Calculated properties

| compound | symmetry | functional | volume per atom [Å3/atom] | lab value |
|---|---|---|---|---|
| Si$_2$TeO$_7$ | Pa$\bar{3}$, cubic | r2SCAN | 13.3 | - |
| scandium(III) selenide | R$\bar{3}$c, rhombohedral | r²SCAN+rVV10 | 24.0 | - |
| CrVO4-type gallium phosphate | Cmcm, orthorhombic | HSE06 | 10.4 | GaPO4 (P3121): volume = 12.60 Å³/atom (173 K, diffraction) |
| Ni2Cu49Ge6 | C2/m | r2SCAN | 11.8 | - |
| Heusler Fe$_2$TiAl | - | r2SCAN | 12.1 | - |
| Ba3CaTi4O12 | Im-3m | r2SCAN | 12.4 | - |
| BiAs3O6 | P-1 | r2SCAN | 16.7 | - |
| barium disilicate | Cmce, orthorhombic | r2SCAN | 11.2 | BaSi2O5 (Pnma): volume = 15.05 Å³/atom (diffraction) |
| CaZnO$_2$ | Pnma, orthorhombic | r2SCAN | 11.9 | - |
| Cs$_2$SnTe$_3$ | Cmce, orthorhombic | r²SCAN+rVV10 | 42.6 | - |
| NaLi$_2$Tl$_3$Cu$_2$In$_2$S$_{10}$ | C2, monoclinic | r2SCAN | 23.4 | - |
| Na$_{11}$CuSi$_{12}$O$_{12}$N$_{12}$ | P1, triclinic | r²SCAN+rVV10 | 11.4 | - |
| K$_4$BaCu$_6$O$_{12}$ | Cmmm, orthorhombic | r²SCAN+U | 16.6 | - |
| Cs$_2$Zn$_{13}$Al$_2$ | P321, trigonal | r²SCAN+rVV10 | 22.1 | - |
| Pb$_{29}$TeSe$_{30}$ | P4/m, tetragonal | HSEsol | 28.2 | - |
| portlandite (calcium hydroxide) | - | r2SCAN | 10.7 | volume = 10.96 Å³/atom (diffraction) |
| CaZr$_2$O$_4$ | Cmcm, orthorhombic | r2SCAN | 12.6 | - |
| Fe$_3$Pt | P4/mbm, tetragonal | r2SCAN | 13.1 | Fe3Pt (Pm-3m): volume = 12.97 Å³/atom (diffraction) |
| Th$_3$Ir$_4$Si$_4$ | Immm, orthorhombic | r2SCAN | 19.1 | - |
| LiLaMgAlN$_3$ | C2/m, monoclinic | HSE06 | 12.9 | - |
| Ca3Si2Te6 | P-31c | r2SCAN | 34.4 | - |
| Al3NdCe2CaSiO12 | C2/c | r²SCAN+U | 10.4 | - |
| tetragonal Fe3B | I-4 | r2SCAN | 9.9 | - |
| Ni$_2$In$_2$Ge | P$\bar{3}$m1, trigonal | r2SCAN | 16.2 | - |
| A-gadolinium oxide | - | r2SCAN | 14.2 | Gd2O3 (Ia-3): volume = 15.70 Å³/atom (diffraction) |
| AgHfIrS$_4$ | Ima2, orthorhombic | r²SCAN+rVV10 | 19.5 | - |
| Ho$_2$Si$_2$O$_7$ | P2$_1$/c, monoclinic | r2SCAN | 11.3 | Ho2Si2O7 (P-1): volume = 11.91 Å³/atom (diffraction) |
| Pb$_{12}$Ti$_{11}$MoO$_{35}$F | P4mm, tetragonal | r2SCAN | 13.0 | - |
| La$_3$ZnGaS$_7$ | P6$_3$, hexagonal | r²SCAN+rVV10 | 23.0 | - |
| W3TaNaO12 | #5 | HSE06 | 14.3 | - |
| TiPdPtAl$_7$ | I4mm, tetragonal | r2SCAN | 16.5 | - |
| Ti$_{13}$Ta$_2$NbN$_{16}$ | P4/mmm, tetragonal | r2SCAN | 9.7 | - |